In experiments on BaZnCl4 (Pbcn), the volume is 28.37 Å³/atom (diffraction). At the r2SCAN+rVV10 level, BaZnCl4 (Pnna) shows a cell volume per atom of 27.9 Å³/atom.

At the DFT (r2SCAN) level, TiPN3 (Amm2) (spin polarization neglected) shows a cell volume per atom of 12.7 Å³/atom.